* Cr1 N4 V2 W1 [P$\bar{6}$m2, #187], under uniaxial strain of +1.5% in the [0001] direction: optB88-vdW density of electronic states g(E) within roughly 0.2 eV on either side of the Fermi level 0.583 states/eV per atom
* Cl2 Cr1 F1 [Immm, #71]: TM largest local spin magnetic moment μ$_{spin}$ 2.836 μB
* Ag8Al [I4/mmm]: EAM (force field) cell volume per atom 17.0 Å³/atom
* As1 Cd1 Sb1 Sn1 [Cc, #9], under uniaxial strain of -1% in the [001] direction: mBJ (remark: doubtful: the gap is so narrow that the bands may be crossed or inverted) calculated bandgap energy 0.10 eV
* C4 Mo1 Si3 [Amm2, #38], at p = 6 GPa: r2SCAN meta-GGA lattice constant a 3.037 Å, cell length b 6.308 Å, c 9.027 Å, D$_{calc}$ 4.383 g cm⁻³, avg. NN distance r$_{NN}$ 1.885 Å, average nearest-neighbor distance at the 4-coordinate Mo site 2.022 Å
* Mn2 N1 [Pnnm, #58], +2% equibiaxial strain in (001): MS2 density of electronic states g(E) within roughly 0.2 eV on either side of the Fermi level 0.487 states/eV per atom, spin polarization P close to the Fermi level -2.45 %, largest local spin magnetic moment μ$_{spin}$ 2.504 μB [experiment: unstrained Mn2 N1 (orthorhombic, Pbcn): ordered moment 1.6 μB (for Mn, 120 K)]
* La4 Pt1 Se3 [Cmmm, #65], under uniaxial strain of +1% in the [010] direction: vdW-DF density of electronic states g(E) within roughly 0.2 eV on either side of the Fermi level 0.725 states/eV per atom
* Ba2UP2O10 [C2/m]: LDA+U (remark: doubtful) m$_e$* 7.28 m_0
* Ba1 K2 Mn1 O8 V2 [P$\bar{3}$m1, #164], +1% equibiaxial strain in (11$\bar{2}$0): DFT (PBEsol) cell volume per atom 14.6 Å³/atom [experiment: unstrained Ba1 K2 Mn1 O8 V2 (P-3m1): volume 15.02 Å³/atom (293 K, diffraction)]
* Cr5 Ga1 V6 [Immm, #71]: r2SCAN meta-GGA density of electronic states g(E) within roughly 0.4 eV on either side of the Fermi level 0.861 states/eV per atom
* Cr3 Sn1 [Pm$\bar{3}$n, #223]: HSE06 hybrid DFT density of electronic states g(E) within roughly 0.2 eV on either side of the Fermi level 0.576 states/eV per atom
* TiAlO3 [R3m]: Hartree-Fock energy at which optical absorption first reaches 10 per micrometre 14.57 eV, reflectivity at 589 nm 5.084 %, refractive index n (λ = 589 nm) 1.582, extinction coefficient k at 589 nm 0.000, refractive index n (λ = 193 nm) 1.622, extinction coefficient k at 193 nm 0.000
* Se2 Te4 Zr3 [P$\bar{3}$m1, #164]: optB88-vdW cell volume per atom 29.8 Å³/atom
* C$_6$NH$_6$Br$_3$ [P2$_1$/m, #11], -1% equibiaxial strain in (001): MACE-MPA-0+D3(BJ) (machine-learned potential) cell volume per atom 14.3 Å³/atom [experiment: unstrained C6NH6Br3 (P21/m): volume 14.00 Å³/atom (133 K, diffraction)]
* Co1 Ru1 Sb2 [P2$_1$/m, #11]: PET-OMat-S (machine-learned potential) lowest zone-centre optic mode frequency (negative when imaginary) 83.25 cm⁻¹
* As1 B2 Ga2 N3 [P3m1, #156]: r2SCAN+rVV10 cell volume per atom 12.7 Å³/atom